Calculated properties

DFT-PBEsol run on Mo5RuRhAl (Pmm2, no. 25) finished: VRH shear modulus G = 123.5 GPa, aggregate Young's modulus Y (VRH) = 321.1 GPa, Poisson's ratio (Hill) = 0.300, isotropic aggregate V_P = 6.563 km/s, transverse wave speed c_T in a polycrystalline solid = 3.507 km/s, elastic-constant Debye temperature T_D = 476.2 K
r²SCAN+D3(BJ) run on InGa5Te3Se3 (Cm), +1% uniaxial strain along [010] finished: lowest optical phonon frequency at Γ (imaginary shown as negative) = 42.52 cm^-1
DFT-PBEsol run on TiNbWN3 (Cm) (remark: without LO-TO splitting) finished: highest Γ-point phonon frequency = 643 cm^-1
hybrid DFT (HSE06) run on BaO2 (Cmcm, no. 63) (remark: doubtful: it relaxed to a cell whose proportions differ from the given one's by over 8%; without LO-TO splitting) finished: highest Γ-point phonon frequency = 937 cm^-1 [lab value: BaO2 (I4/mmm): highest zone-centre phonon 843 cm⁻¹ (powder, Raman)]
DFT-PBEsol run on hexagonal ZnS finished: V/N = 19.2 A^3/atom [lab value: volume 19.81 Å³/atom (diffraction)]
MACE-MPA-0 (machine-learned potential) run on CoPt4Cd (P4/mmm, no. 123) finished: highest Gamma-point phonon wavenumber of the calculated cell = 202.8 cm^-1
rSCAN run on ThCr2Si2-type BaRu2As2 finished: calculated E_gap = 0.00 eV [lab value: band gap 0 eV (a metal, no gap)]
DFT (LDA) run on Cd2Hg2ZnSe5 (R3m) finished: V/N = 26.7 A^3/atom